Calculated properties

Task: estimate the GW (G0W0@PBE) result for monoclinic sodium hydroxide in P2$_1$/m, No. 11 (uniaxial [010] strain of -1.5%).
Answer: calculated minimum direct band gap 5.843 eV

Task: estimate the HSE06 result for a sheet of ScSbSe2Te.
Answer: calculated minimum direct band gap 1.784 eV

Q: What does PBE0@PBE give for trigonal MgZn$_5$O$_6$ in P3m1, No. 156?
A: The calculated minimum direct band gap is 3.410 eV.

Q: What does HSE06@PBE give for rhombohedral BiIn$_2$GaO$_6$ in R3, No. 146?
A: The calculated minimum direct band gap is 3.466 eV.

Task: estimate the PBE result for monoclinic ordered Sc$_{0.5}$Ga$_{0.25}$Al$_{0.25}$N in Cm, No. 8 ((001)-plane biaxial strain: -4.5%, cell clamped out of plane).
Answer: calculated minimum direct band gap 1.554 eV

When unstrained Si (phase not stated) is measured, the smallest direct gap is 3.4 eV (4.2 K, at the Γ point).
Task: estimate the PBEsol result for monoclinic Si (silicon) in C2/m, No. 12 (under biaxial strain of -0.8% in the (001) plane).
Answer: calculated minimum direct band gap 0.519 eV

In the lab, Sn3N4 (Fd-3m) at ambient pressure shows a band gap of 1.6 eV (powder, soft X-ray absorption and emission spectroscopy).
Q: What does LDA give for cubic Sn$_3$N$_4$ (tin nitride) in I$\bar{4}$3d, No. 220 (at p = 20 GPa)?
A: The calculated minimum direct band gap is 1.581 eV.

Q: What does HSE06@PBE give for orthorhombic Ca$_3$PSb in Pmm2, No. 25 ((010)-plane biaxial strain: -2.25%, cell clamped out of plane)?
A: The calculated minimum direct band gap is 0.801 eV.

Task: estimate the GW (G0W0@PBE) result for rhombohedral ScInAl$_2$O$_6$ in R3, No. 146.
Answer: calculated minimum direct band gap 5.674 eV

Task: estimate the GLLB-SC result for tetragonal K$_2$HgO$_2$ in I4/mmm, No. 139.
Answer: calculated minimum direct band gap 4.851 eV

In the lab, NaInO2 (rhombohedral delafossite, R-3m) shows a band gap of 3.9 eV (powder, diffuse reflectance spectroscopy).
Task: estimate the LDA+U result for rhombohedral NaInO$_2$ (sodium indate) in R$\bar{3}$m, No. 166.
Answer: calculated minimum direct band gap 0.892 eV

Q: What does PBE give for trigonal ordered Sc$_{0.25}$Ga$_{0.5}$Al$_{0.25}$N in P3m1, No. 156 (at p = 8 GPa)?
A: The calculated minimum direct band gap is 2.648 eV.

Q: What does PBEsol give for cubic CsPbBr$_3$ (cesium lead bromide) in Pm$\bar{3}$m, No. 221 (lattice parameters set to CsPbI$_3$ values)?
A: The calculated minimum direct band gap is 2.017 eV.

In experiments on BP (F-43m), the smallest direct gap is 4.25 eV (film, photo- and electroreflectance).
Q: What does GFN1-xTB (tight binding) give for c-boron phosphide (uniaxial [111] strain of -3%)?
A: The calculated minimum direct band gap is 2.867 eV.

Task: estimate the PBE result for tetragonal Ge$_3$ZrHf$_2$O$_9$ in P4/mmm, No. 123.
Answer: calculated minimum direct band gap 1.725 eV

Q: What does GW (G0W0@PBE) give for Cd2ZnTe3 in P3m1?
A: The calculated minimum direct band gap is 1.145 eV.

Q: What does HSE06@PBE give for trigonal ordered GaSe$_{0.25}$S$_{0.75}$ in P3m1, No. 156 (under biaxial strain of -0.8% in the (0001) plane)?
A: The calculated minimum direct band gap is 2.360 eV.

In experiments on unstrained PbSnO3 (Fd-3m), the band gap is 2.8 eV (powder, UV-vis diffuse reflectance).
Q: What does LDA give for orthorhombic PbSnO$_3$ (lead metastannate) in Amm2, No. 38 (under biaxial strain of +1.5% in the (010) plane)?
A: The calculated minimum direct band gap is 1.858 eV.

Task: estimate the HSE06 result for rhombohedral MgSO in R3m, No. 160 (under biaxial strain of +1.6% in the (0001) plane).
Answer: calculated minimum direct band gap 0.762 eV

Q: What does LDA give for Mg3ZnO4 in Pm-3m?
A: The calculated minimum direct band gap is 3.096 eV.

Q: What does HSE06 give for SiGe in P21/m (+2% biaxial strain in the (001) plane, other dimensions held)?
A: The calculated minimum direct band gap is 1.245 eV.

Q: What does PBE give for beta-germanium nitride in P6$_3$/m, No. 176 (relaxed from P63/m)?
A: The calculated minimum direct band gap is 1.865 eV.

Q: What does PBEsol give for a sheet of MoTe$_2$ (molybdenum ditelluride)?
A: The calculated minimum direct band gap is 1.178 eV.

Task: estimate the PBE result for orthorhombic Ge$_2$N$_2$O in Cmc2$_1$, No. 36 ((010)-plane biaxial strain: -3%, cell clamped out of plane).
Answer: calculated minimum direct band gap 3.040 eV